DFT-r2SCAN run on Ni5In3 (space group Cmmm) finished: a-axis length = 6.969 Å, b lattice parameter = 8.003 Å, cell length c = 3.989 Å, calculated density = 9.521 g/cm³, mean distance to the closest neighbouring atom = 2.598 Å, minimum first-shell coordination distance d_min of Ni = 2.563 Å
B3LYP run on Cs₂MgSi (space group Cmcm) finished: calculated smallest direct gap = 1.132 eV
DFT-PBEsol run on Tl₂CrFCl₃ (space group Immm) (remark: doubtful: it relaxed to a cell whose proportions differ from the given one's by over 8%; without LO-TO splitting) finished: top zone-centre optical mode = 443 cm^-1
rVV10 run on C₈H₂₈F₆N₂O₄V₂ (space group P1̄) finished: lowest zone-centre optic mode frequency (negative when imaginary) = 43.86 cm^-1
MS2 run on CaIn2S4 (space group I422) finished: ΔH_f = -1.02 eV/atom
MACE-MPA-0 (machine-learned potential) run on Sc4PtNi2Ge (space group R-3m) finished: C44 = 23.15 GPa, Poisson's ratio (Voigt–Reuss–Hill average) = 0.367, aggregate compressional wave velocity V_P = 4.542 km s⁻¹, aggregate shear-wave velocity V_S = 2.079 km s⁻¹, Debye temperature (elastic) = 270.7 K
DFT-r2SCAN run on Cs3MoO3H3 (space group R3), +1% uniaxial strain along [1-100] finished: average electron effective mass = 1.17 m₀
DFT-HSE06 run on La3TaS7 (space group Cmcm), +2% biaxial strain in the (001) plane finished: calculated E_g = 1.98 eV
DFT-HSE06 run on ZrNbC (space group P-3m1) finished: calculated E_g = 0.00 eV
DFT-PBEsol run on ordered HgS₀.₂₅Se₀.₅Te₀.₂₅ (space group R3m), biaxially strained by +0.75% in the (101̄0) plane finished: V/N = 29.6 Å^3/atom
SevenNet-l3i5 (machine-learned potential) run on Ta₂O₅ (space group C2/m), under uniaxial strain of -2.4% in the [100] direction (remark: doubtful: it relaxed to a cell whose proportions differ from the given one's by over 8%) finished: strain energy per atom = 1.082 meV atom⁻¹, uniaxial stress σ (positive in tension) = -0.774 GPa
DFT-PBEsol run on VCrPt6 (space group P4/mmm), +1.5% biaxial strain in the (001) plane finished: density of states within about 0.2 eV of the Fermi energy = 0.981 states/eV per atom, spin polarization around the Fermi energy = 54.53 %, maximum atom-resolved spin moment = 3.036 Bohr magnetons, average in-plane stress (σ_xx + σ_yy)/2 (tensile > 0) = 5.126 GPa
DFT-PBEsol run on W₃GaC₂ (space group P6₃/mmc), in the Ta₃GaC₂ lattice finished: density of states within about 0.4 eV of the Fermi energy = 0.626 states/eV per atom
DFT (LDA) run on MnPb₂ (space group I4/mcm), in the MnSn₂ lattice finished: density of states within about 0.4 eV of the Fermi energy = 0.673 states/eV per atom, spin polarization around the Fermi energy = -20.01 %, maximum atom-resolved spin moment = 2.082 Bohr magnetons, MAE (positive for easy axis) = -0.174 meV atom⁻¹, volumetric magnetocrystalline anisotropy K_mc (positive for easy axis, negative for easy plane) = -1.541 MJ/m³, orbital moment m_orb of the most strongly magnetic element = 0.058 Bohr magnetons
SevenNet-0 (machine-learned potential) run on CrSn₂ (space group P6₂22), (0001) biaxial strain, ε_∥ = +1.5%, ε_⊥ = 0 finished: strain energy per atom = 3.507 meV atom⁻¹, average in-plane stress (σ_xx + σ_yy)/2 (tensile > 0) = 1.614 GPa
PET-OMat-S (machine-learned potential) run on AlGaTe2 (space group P4/nmm), -1.5% biaxial strain in the (001) plane finished: strain energy per atom = 2.611 meV atom⁻¹, average in-plane stress (σ_xx + σ_yy)/2 (tensile > 0) = -1.089 GPa
OFR2 run on MnPd (space group P4/mmm), at 3 GPa (remark: not the ground state) finished: V/N = 14.3 Å^3/atom [measured: MnPd (P4/mmm) at ambient pressure: volume 14.84 Å³/atom (diffraction)]
DFT-r2SCAN run on Hf4TiMo (space group Amm2), at 8 GPa finished: a-axis length = 3.274 Å, b lattice parameter = 4.754 Å, cell length c = 14.74 Å, calculated density = 12.41 g/cm³, mean distance to the closest neighbouring atom = 2.804 Å, minimum first-shell coordination distance d_min of Mo = 2.684 Å
DFT-PBEsol run on Fe7Al2 (space group P-3m1) finished: V/N = 11.3 Å^3/atom
MS2 run on beta-MoGe₂ (space group I4/mmm), biaxially strained by +2.4% in the (100) plane finished: calculated E_g = 0.00 eV [measured: unstrained MoGe2 (phase not stated): band gap 0 eV (metallic, no gap)]
DFT-HSE06 run on GeBiTe3 (space group P21/m) (remark: doubtful: it includes the strain energy of another functional's geometry) finished: ΔH_f = -0.09 eV/atom
DFT-r2SCAN run on B₇N₃P₃As (space group Imm2), uniaxial ε_[001] = +2.4%, ε_⊥ = 0 finished: mean distance to the closest neighbouring atom = 1.806 Å, minimum first-shell coordination distance d_min of B = 1.710 Å, distance from B to its farthest first-shell neighbor = 1.980 Å
MEAM (force field) run on Rh (space group Fm3̄m), under uniaxial strain of +2.4% in the [111] direction finished: strain energy per atom = 11.13 meV atom⁻¹, uniaxial stress σ (positive in tension) = 10.70 GPa
HISS run on Ag2Zn2AlGaSe6 (space group P1), -3% uniaxial strain along [010] finished: average electron effective mass = 0.16 m₀
WC run on WSb₂ (space group Pa3̄) (remark: doubtful: it includes the strain energy of another functional's geometry) finished: relative energy E_rel (reference: Pnnm structure) = 441.3 meV atom⁻¹
DFT-PBEsol run on Cd₂Zr₃O₈ (space group C2/m), biaxially strained by +1.5% in the (010) plane (remark: doubtful) finished: harmonic mean of the directional hole effective masses = 1.600 m₀
DFT-PBEsol run on W₂B₃ (space group Cmcm) finished: lowest zone-centre optic mode frequency (negative when imaginary) = 72.23 cm^-1
MACE-MPA-0 (machine-learned potential) run on Ti₂Cu₃ (space group P4/nmm), biaxially strained by +3.6% in the (001) plane finished: V/N = 14.4 Å^3/atom [measured: unstrained Ti2Cu3 (P4/nmm): volume 13.67 Å³/atom (diffraction)]
DFT (LDA) run on CuInSn2O6 (space group R3), -1.5% uniaxial strain along [0001] finished: density of states within about 0.2 eV of the Fermi energy = 0.735 states/eV per atom
DFT (LDA) run on C₄F₆ (space group R3̄m), at a pressure of 4.5 GPa finished: average electron effective mass = 2.74 m₀
TASK run on CaZnSiGeN₄ (space group I4̄), biaxially strained by +2% in the (001) plane finished: calculated E_g = 3.36 eV
DFT-r2SCAN run on TaCrW2C3 (space group R3m), at 3 GPa finished: a-axis length = 3.033 Å, cell length c = 28.61 Å, calculated density = 13.91 g/cm³, mean distance to the closest neighbouring atom = 2.085 Å, minimum first-shell coordination distance d_min of C = 1.924 Å, distance from C to its farthest first-shell neighbor = 2.269 Å